DFT results

At the r2SCAN level, BiSF in P63/mmc shows a volume of 21.7 Å³/atom.
According to r2SCAN, NiPd6Au2 in C2/m has a volume of 15.2 Å³/atom.
At the r2SCAN level, Sc3In5 in Cmmm shows a volume of 22.5 Å³/atom.
At the r2SCAN level, SmYb4O(BO3)3 in Cm shows a volume of 12.7 Å³/atom.
According to r2SCAN+U, Li3Ca2MoO6 in C2/m has a volume of 11.3 Å³/atom.
According to r2SCAN+rVV10, AlSbTe3 in P2_1/m has a volume of 35.5 Å³/atom.
According to r2SCAN, Y3InO in P4/nmm has a volume of 23.4 Å³/atom.
At the r2SCAN level, LaGa2Ge2 in P-3m1 shows a volume of 22.8 Å³/atom.
At the r2SCAN+rVV10 level, BaCuSbSe3 in P2_1/m shows a volume of 26.9 Å³/atom.
According to r2SCAN, HoAuGe in P6_3mc has a volume of 20.5 Å³/atom. In experiments on HoAuGe (P63mc), the volume is 20.22 Å³/atom (diffraction).
According to r2SCAN+rVV10, C6H5Cl2NaO4S in P2_1/c has a volume of 12.4 Å³/atom. Experiment gives C6H5Cl2NaO4S (P21/c) a volume of 12.75 Å³/atom (100 K, diffraction).
At the r2SCAN level, HfAg2Zn in Fm-3m shows a volume of 17.3 Å³/atom.